DFT results

| Formula | Symmetry | System | Functional | Remark | Result | measured |
|---|---|---|---|---|---|---|
| tetragonal Ni9PdPt2 | No. 123 | - | LDA | doubtful: it includes the strain energy of another functional's geometry | energy of formation 0.02 eV/atom | - |
| trigonal ordered Ga0.5Al0.5N | No. 156 | - | PBEsol | - | lowest optical phonon at the zone centre (negative if imaginary) 84.59 cm⁻¹; mean electronic relative permittivity 5.177; long-wavelength refractive index (mean over directions) 2.275; birefringence (extraordinary less ordinary index) 0.037 | Ga0.5Al0.5N (alloy, P63mc): electronic permittivity = 4.4 (film, in the basal plane, infrared ellipsometry) |
| monoclinic Ag5In3O4 | No. 12 | - | PBEsol | - | energy of formation -0.29 eV/atom | - |
| SnZnO2 | P4mm | at 4 GPa | HSE06@PBE | - | calculated smallest direct gap 1.579 eV | - |
| KBiHf2O6 | I-42m | - | MACE-MPA-0 (machine-learned potential) | without LO-TO splitting | top optical phonon 748 cm-1 | - |
| monoclinic Mo2S8TiW | No. 6 | - | PBE+D3(BJ) | - | density 5.309 g/cm³; mean distance to the nearest neighbour 2.406 Å; lattice constant a 5.645 Å; lattice constant b 3.206 Å; lattice constant c 11.88 Å; β of the conventional cell 98.46 ° | - |
| monoclinic LaSi4Zr3 | No. 6 | -2.25% isotropic strain within the (001) plane | PBEsol | - | calculated band gap 0.00 eV | - |
| Nb (columbium) | - | - | WC | - | density of states within about 0.2 eV of the Fermi level 1.546 states/eV per atom; mean Fermi velocity 5.504 10⁵ m/s | - |
| CsCl-type BeCo | - | - | PBE | - | net moment 0.19 μB/atom | - |
| cubic RuSi2 | No. 225 | same cell size and shape as NiSi2 | PET-MAD-S 1.6 (machine-learned potential) | without LO-TO splitting | top optical phonon 370 cm-1 | - |
| HfSn3O8 | P-4m2 | - | PBE | - | lattice constant a 3.596 Å; lattice constant c 10.92 Å; density 7.793 g/cm³; mean distance to the nearest neighbour 2.050 Å; shortest distance from O to its first shell of neighbours 2.037 Å; longest distance from O to its first shell of neighbours 2.058 Å | - |
| monoclinic ordered PbS0.5Se0.25Te0.25 | No. 6 | - | rev-vdW-DF2 | - | volume 29.8 Å³/atom | - |
| trigonal ordered AlTe0.5Se0.25S0.25 | No. 156 | same cell size and shape as Ga4Te2SeS | HSE06@PBE | - | calculated smallest direct gap 1.625 eV | - |
| orthorhombic AlCoTaTi | No. 47 | - | PET-OMat-S (machine-learned potential) | - | energy of formation -0.23 eV/atom | - |
| rhombohedral Co3GePdSi3 | No. 146 | - | RPBE | - | density of states within about 0.2 eV of the Fermi level 0.442 states/eV per atom | - |
| monoclinic NiRuSi2 | No. 4 | -2% uniaxial deformation along [010] | r2SCAN | - | lattice constant a 4.594 Å; lattice constant b 4.520 Å; lattice constant c 4.602 Å; density 7.504 g/cm³; mean distance to the nearest neighbour 2.368 Å; shortest distance from Ni to its first shell of neighbours 2.356 Å | - |